First-principles data

## C2 Si1 Ti1 [P-4m2, no. 115]
PBEsol results
hole effective mass (harmonic mean over directions): 1.182 m0
shear modulus (VRH average): 57.25 GPa
Hill Young's modulus E_H: 156.0 GPa
C11: 357.8 GPa
C12: 67.35 GPa

## ZrPdSn [F-43m]
PBEsol results
hole effective mass (harmonic mean over directions): 0.579 m0

## OsSe2 [Pa-3]
PBEsol results
lattice constant a: 5.943 Å
density: 11.02 g/cm³
average nearest-neighbor distance: 2.469 Å
expt.: a = 5.946 Å (diffraction)

## Ca1 Cu5 [P6/mmm, no. 191]
PBEsol results
ρ(300 K): 5.7 μΩ·cm

## ordered In0.5Ga0.5N [P3m1, no. 156], -1.2% biaxial strain in the (0001) plane
PBEsol results
strain along the (0001) plane normal: 0.720 %

## rocksalt PbS, +1% biaxial strain in the (001) plane
PBE results
strain energy: 2.126 meV per atom
mean in-plane stress σ_∥ (positive = tensile): 1.285 GPa

## Ruddlesden-Popper Sr2TiO4 [I4/mmm, no. 139], -2% biaxial strain in the (001) plane
PBEsol results
remark: without LO-TO splitting
maximum zone-center phonon frequency (no LO-TO splitting): 612 cm⁻¹
expt.: unstrained Sr2TiO4 (I4/mmm): highest zone-centre phonon = 578 cm⁻¹ (powder, Raman)

## Ag3 Ta1 [Pm-3m, no. 221]
TPSS results
D(E) averaged from about 0.2 eV below to about 0.2 eV above E_F: 1.768 states/eV per atom
average v_F: 2.213 10⁵ m/s

## cubic InP [F-43m, no. 216], +1.5% biaxial strain in the (001) plane, other dimensions held
HSE06@PBE results
calculated smallest direct gap: 1.095 eV
expt.: unstrained InP (zincblende, F-43m): band gap = 1.42 eV (direct)

## Al1 Li2 Pt1 [F-43m, no. 216]
LDA results
minimum optical phonon frequency ω_min at the Γ point (imaginary modes negative): 215.0 cm⁻¹

## wurtzite AlN, -1.5% uniaxial strain along [11-20]
PET-OMAD-S (machine-learned potential) results
strain energy: 2.373 meV per atom
uniaxial stress σ (positive in tension): -4.852 GPa

## chalcopyrite GaP0.5As0.5
PET-OMAD-S (machine-learned potential) results
E_form: -0.36 eV/atom

## C2 Si1 W1 [P-4m2, no. 115]
SCAN results
E_form: 0.49 eV/atom

## BN [Fmm2], -0.5% biaxial strain in the (010) plane
LDA results
volume per atom: 8.7 Å3/atom
expt.: unstrained BN (F-43m): volume = 5.91 Å³/atom (diffraction)

## rocksalt YAs
PBEsol results
electron MFP at 300 K: 28.92 nm

## smithsonite (ZnCO3) [R-3c, no. 167]
PBE+D3(BJ) results
effective mass of electrons: 0.69 m0

## Hg1 P1 Zn1 [F-43m, no. 216]
r2SCAN results
volume per atom: 20.6 Å3/atom

## CsCl-type TiRu
LDA results
D(E) averaged from about 0.4 eV below to about 0.4 eV above E_F: 0.306 states/eV per atom

## K2Te [Fm-3m], -1% uniaxial strain along [001]
WC results
strain energy: 0.271 meV per atom
uniaxial stress σ (positive in tension): -0.195 GPa

## KLaTe2 [R-3m]
PBEsol+D3(BJ) results
hole effective mass (harmonic mean over directions): 0.470 m0

## fergusonite LaNbO4 [C2/c]
PET-OMAD-S (machine-learned potential) results
volume per atom: 14.0 Å3/atom
expt.: volume = 13.85 Å³/atom (diffraction)

## Sr2CaNBi [P4/mmm]
PBEsol results
calculated band-gap energy: 0.00 eV

## Al2 As2 In1 P1 [P3m1, no. 156]
HSE06@PBE results
calculated band-gap energy: 1.58 eV

## LiC [Immm], +1.6% biaxial strain in the (001) plane
PBEsol results
volume per atom: 11.7 Å3/atom
expt.: unstrained LiC (Immm): volume = 11.99 Å³/atom (diffraction)